DFT (PBEsol) gives Ti<sub>3</sub>TaAl<sub>2</sub>N<sub>2</sub> (P-3m1, No. 164) (uniaxially strained by -1% along [11-20]) a V/N of 13.0 A^3/atom.

r2SCAN meta-GGA gives In3GaP4 (R-3m) (at 1.5 GPa) a V/N of 19.4 A^3/atom.

DFT (PBEsol) predicts that MgZn<sub>3</sub>S<sub>4</sub> (P-43m, No. 215) has a V/N of 20.0 A^3/atom.

DFT (PBEsol) gives Fe<sub>6</sub>C<sub>3</sub>N<sub>2</sub> (R-3m, No. 166) (pressure: 6 GPa) a V/N of 8.7 A^3/atom.

MACE-MPA-0 (machine-learned potential) predicts that B5AlN4As2 (R3) has a V/N of 10.2 A^3/atom.

PET-OMAD-S (machine-learned potential) gives Sc<sub>6</sub>NiPt<sub>3</sub>Cu<sub>6</sub> (P-6, No. 174) a V/N of 16.3 A^3/atom.

DFT (PBEsol) gives TiPtCo<sub>2</sub>Si<sub>4</sub> (Pm, No. 6) a V/N of 13.2 A^3/atom.

PET-OMAD-S (machine-learned potential) gives La<sub>2</sub>OsRhSi<sub>4</sub> (Amm2, No. 38) (uniaxially strained by +2% along [100]) a V/N of 18.6 A^3/atom.

MACE-MPA-0 (machine-learned potential) gives Y2Ag2HfZrS8 (C2/m) a V/N of 24.0 A^3/atom.

PET-MAD-S 1.6 (machine-learned potential) gives Zr<sub>2</sub>Si (Pnma, No. 62) (+2.4% (001) biaxial strain) a V/N of 20.5 A^3/atom. As measured, unstrained Zr2Si (I4/mcm) has a volume of 19.39 Å³/atom (diffraction).

r2SCAN meta-GGA predicts that BeMnSe<sub>2</sub> (I-42d, No. 122) has a V/N of 20.8 A^3/atom.

DFT-LDA gives MgZnO2 (R3m) a V/N of 11.5 A^3/atom.